| compound | symmetry | functional | result | measured |
|---|---|---|---|---|
| CsAgZnTiS4 | P2, no. 3 | HSEsol | calculated smallest direct gap 2.92 eV; calculated fundamental gap including spin–orbit effects 2.92 eV; D_calc 3.39 g/cm3; energy relative to competing phases 42 meV atom⁻¹ | - |
| BaHgGeSe4 | Ama2, no. 40 | HSE06 | calculated smallest direct gap 2.12 eV | band gap = 2.49 eV (powder) |
| Tl2SrSb4Si4O20 | Pc, no. 7 | HSE06 | calculated smallest direct gap 4.32 eV | - |
| cubic pyrochlore cadmium pyroniobate | - | r²SCANh | calculated smallest direct gap 3.85 eV; D_calc 6.24 g/cm3 | density = 6.28 g/cm³ (cubic, 298 K) |